First-principles data

## Zr2CN (No. 141)
r2SCAN results
width of the hyperbolic range of photon energy: 0.00 eV
chroma C*: 17
lightness L*: 56
redness a*: 17
yellowness b*: 3
least plasma energy over polarisations: 4.83 eV

## manganese sesquioxide (Mn2O3) (No. 148)
r2SCAN+U results
net magnetic moment: 0.00 μB/atom

## ScZrV2O6 (No. 146)
r2SCAN results
bulk modulus: 197 GPa

## Ba4Mo6O19 (No. 197)
r2SCAN, quasi-harmonic to first order results
mean linear thermal expansion at 300 K by r2SCAN: 5.7 10⁻⁶/K
mean linear thermal expansion from 300 to 1000 K by r2SCAN: 6.7 10⁻⁶/K
mean Grüneisen parameter at 300 K by r2SCAN: 0.89
thermal pressure coefficient at 300 K by r2SCAN: 1.95 MPa/K

## La2O2Te (I4/mmm)
r2SCAN+rVV10 results
volume: 22.1 Å³/atom
expt.: volume 22.26 Å³/atom (diffraction)

## Mg2Ni9Zn2Ga6 (No. 166)
r2SCAN results
resistivity at 300 K of a square wire 8 nm wide in r2SCAN: 9.3 μΩ cm

## YScTe2SeS (P1), temperature: 600, bands: hse06, carriers: holes, doping: 19
strained cells' levels (r2SCAN, without spin-orbit coupling) results
holes' deformation potential: 5.7 eV

## Ba3Ir2O9 (P63/mmc)
r2SCAN results
largest atomic moment: 0.96 μB
magnetisation: 0.00 T

## Y3ON (No. 12)
r2SCAN results
calculated band gap: 0.00 eV

## Ni2PtO4 (Cmmm)
r2SCAN+U results
calculated least direct gap: 2.46 eV

## neodymium(III) hydroxide (Nd(OH)3) (No. 176)
HSE06 results
remark: without spin-orbit coupling
assured density-of-states mass of the electrons in HSE06: 0.58 mₑ
least vertical distance from the electrons' band to the next, near its edge, in HSE06, up to 5 eV: 1.54 eV

## gamma-Si3N4 (Fd-3m)
r2SCAN+rVV10 results
volume: 8.2 Å³/atom
expt.: Si3N4 (P63/m): volume 10.40 Å³/atom (295 K, diffraction)

## YNbN2 (No. 194)
r2SCAN results
bulk modulus: 246 GPa

## Na3Se4 (No. 1), gap: HSE06
r2SCAN+rVV10 with the gap of HSE06, with independent particles results
thickness for an optical density of 3 at 193 nm: 94 nm
film's refractive index n at 193 nm: 2.19
film's extinction coefficient k at 193 nm: 1.12

## super-tetragonal BFO
r2SCAN+U results
calculated least direct gap: 2.37 eV

## magnesium hexafluorotitanate (MgTiF6) (No. 148), temperature: 300
r2SCAN results
lattice thermal conductivity along c at 300 K by the Boltzmann equation in r2SCAN: 4.90 W/(m K)